Simulation summary

Task: estimate the DFT-LDA result for a sheet of NbS2 (-1.5% uniaxial strain in its plane, at right angles to a shortest lattice vector).
Answer: calculated band gap 0.00 eV

Q: What does SevenNet-0 (machine-learned potential) give for NiCoSi (F-43m)?
A: The volume is 12.6 Å³/atom.

Q: What does PET-MAD-S 1.6 (machine-learned potential) give for Ge2BiSb3S8 (C222) (remark: without LO-TO splitting)?
A: The top optical phonon is 275 cm-1.

Task: estimate the hybrid DFT (HSE06) result for Ag2WZrS4 (P3m1) (at a pressure of 1 GPa).
Answer: calculated band gap 0.00 eV

Q: What does MACE-MPA-0 (machine-learned potential) give for Zr4Al3C6 (P63/mmc) (+1.2% shear strain between [0001] and [11-20])?
A: The energy relative to the unstrained cell is 0.830 meV/atom and the shear stress is 1.784 GPa.

Task: estimate the DFT (PBEsol) result for HfTi2O5 (Cm) ((001)-plane biaxial strain: -2.4%).
Answer: lattice constant a 9.574 Å, lattice constant b 3.858 Å, lattice constant c 9.737 Å, density 6.548 g/cm³, mean distance to the nearest neighbour 1.939 Å and shortest distance from O to its first shell of neighbours 1.840 Å

Q: What does DFT (PBE) give for InOF (Fddd) (+0.75% biaxial strain in the (010) plane)?
A: The volume is 13.1 Å³/atom.
As measured, unstrained InOF (Fddd) has a volume of 12.48 Å³/atom (diffraction).

Q: What does DFT (PBEsol) give for Nb4As2O (P-6m2)?
A: The density is 7.782 g/cm³, the mean distance to the nearest neighbour is 2.301 Å, the lattice constant a is 3.474 Å, the lattice constant c is 10.97 Å and the mean distance from the As site to its 6 nearest neighbours is 2.618 Å.

Q: What does DFT (PBEsol) give for Sn2CoCu4Ag (R3m)?
A: The energy of formation is 0.08 eV/atom.

Q: What does GFN1-xTB (tight binding) give for Ti2CN (P4/mmm) (+1% uniaxial strain along [100])?
A: The volume is 9.6 Å³/atom.

Task: estimate the DFT (r2SCAN) result for VMn6SbO12 (C2/m).
Answer: net moment 1.30 μB/atom

Q: What does SevenNet-l3i5 (machine-learned potential) give for GeSi3 (R3m) (-0.75% biaxial strain in the (0001) plane)?
A: The lowest optical phonon at the zone centre (negative if imaginary) is 110.3 cm⁻¹.

Task: estimate the DFT (PBEsol) result for Ti2SrSnO6 (Fm-3m).
Answer: energy of formation -2.80 eV/atom

Task: estimate the DFT (PBE) result for Ru6Ge2Si (P-6) (at the lattice parameters of Pd6Ge2Si).
Answer: density of states within about 0.2 eV of the Fermi level 1.496 states/eV per atom, largest spin moment on one atom 0.001 μB and spin polarisation near the Fermi level -14.86 %

Q: What does DFT (PBEsol) give for Ga3InN4 (P-43m)?
A: The lattice constant a is 4.619 Å, the density is 6.402 g/cm³ and the mean distance to the nearest neighbour is 1.984 Å.

Q: What does rev-vdW-DF2 give for MoWO6 (Pmc21) ((001)-plane biaxial strain: +1.5%)?
A: The mean electron mass is 0.99 m_e.

Q: What does DFT (PBEsol) give for ferroelectric LiTaO3 (R3c) (-1% uniaxial strain along [11-20])?
A: The energy relative to the unstrained cell is 0.792 meV/atom and the uniaxial stress, positive in tension is -2.031 GPa.

Q: What does DFT (PBEsol) give for V2TiHfO8 (C222) ((010)-plane biaxial strain: -1.5%)?
A: The lattice constant a is 5.269 Å, the lattice constant b is 9.937 Å, the lattice constant c is 5.275 Å, the density is 5.486 g/cm³, the mean distance to the nearest neighbour is 1.898 Å and the shortest distance from Hf to its first shell of neighbours is 2.000 Å.

Task: estimate the GFN1-xTB (tight binding) result for PbSi3C4 (P3m1).
Answer: elastic constant C13 74.71 GPa, elastic constant C33 382.1 GPa and elastic constant C44 87.15 GPa

Q: What does PET-OMat-S (machine-learned potential) give for Al2Co4NbTi (R-3m)?
A: The lowest optical phonon at the zone centre (negative if imaginary) is 150.0 cm⁻¹.

Q: What does DFT (r2SCAN) give for mercuric sulfide (P63mc) (relaxed from P63mc polymorph 1)?
A: The volume is 26.2 Å³/atom.
As measured, HgS (F-43m) has a volume of 25.05 Å³/atom (diffraction).

Q: What does DFT (PBE) give for Ti2Mo2C3Si (P63/mmc) (-0.8% biaxial strain in the (0001) plane)?
A: The strain normal to the (0001) plane is 0.623 %.

Q: What does DFT-LDA give for Co3NiGeSi3 (Pm)?
A: The density of states within about 0.2 eV of the Fermi level is 0.397 states/eV per atom.

Task: estimate the DFT (PBE) result for germanium diselenide (Fdd2) ((001)-plane biaxial strain: +1.5%).
Answer: lattice constant a 11.93 Å, lattice constant b 24.51 Å, lattice constant c 8.346 Å, density 3.764 g/cm³, mean distance to the nearest neighbour 2.399 Å and shortest distance from Ge to its first shell of neighbours 2.397 Å
In the lab, unstrained GeSe2 (orthorhombic) shows a density of 4.345 g/cm³.